Simulation summary

Within r²SCAN, Ca₂RuH₆ [Fm3̄m] is found to have a V/N of 10.3 Å³ per atom. LaScC₂ [P2₁/c] was studied in r2SCAN+rVV10, where its V/N equals 17.3 Å³ per atom. HfNi₃B₂ [P6/mmm] was studied in r²SCAN, where its V/N equals 10.3 Å³ per atom. Within r2SCAN+rVV10, Fe₃S₄ [Aem2] is found to have a V/N of 16.2 Å³ per atom. In the lab, Fe3S4 (R-3m) shows a volume of 17.13 Å³/atom (diffraction). Within r²SCAN, Ba₃NiTe₄ [P6̄m2] is found to have a V/N of 46.4 Å³ per atom. Cr₂RuSb₆ [Pnnm] was studied in r2SCAN+rVV10, where its V/N equals 22.2 Å³ per atom. Pd₅Ag₂Si₃ [P1] was studied in r²SCAN, where its V/N equals 14.9 Å³ per atom. Within r²SCAN, CaMgGe2O6 [C2/c] is found to have a V/N of 11.9 Å³ per atom. La₅YGe₄ [P4/mmm] was studied in r²SCAN, where its V/N equals 27.0 Å³ per atom. Within r²SCAN, RuSb₂O₆ [P4₂/mnm] is found to have a V/N of 11.7 Å³ per atom. Within r2SCAN+rVV10, ErYO₂(SeO₄) [P2₁/c] is found to have a V/N of 12.7 Å³ per atom. Within r2SCAN+rVV10, AgSiTe₂ [P1̄] is found to have a V/N of 31.2 Å³ per atom. Within r2SCAN+U, LuCoB₂O₆ [P1̄] is found to have a V/N of 8.7 Å³ per atom. ZrSnSiO₆ [Pna2₁] was studied in r2SCAN+rVV10, where its V/N equals 12.1 Å³ per atom. Within r²SCAN, Fe4Rh3Ir9 [Pm-3n] is found to have a V/N of 13.7 Å³ per atom. Within r2SCAN+rVV10, SiTeSe [P2₁/c] is found to have a V/N of 30.7 Å³ per atom. Within r²SCAN, TcMn₂C [P6₃/mmc] is found to have a V/N of 11.0 Å³ per atom. CuPtS₂ [P2₁] was studied in r2SCAN+rVV10, where its V/N equals 17.3 Å³ per atom. GaSiSb [P4̄2m] was studied in r2SCAN+rVV10, where its V/N equals 25.4 Å³ per atom. CrB-type YGe was studied in r²SCAN, where its V/N equals 22.7 Å³ per atom. Sn₂SiO₆ [Pnnm] was studied in r2SCAN+rVV10, where its V/N equals 10.5 Å³ per atom. CuScS₂ [P3m1] was studied in r²SCAN, where its V/N equals 18.1 Å³ per atom. In experiments on CuScS2 (P3m1), the volume is 18.40 Å³/atom (diffraction). Within r2SCAN+rVV10, ZnSnSiO₅ [P2₁/c] is found to have a V/N of 12.3 Å³ per atom. SrNb2 [I4/mmm] was studied in r²SCAN, where its V/N equals 29.9 Å³ per atom.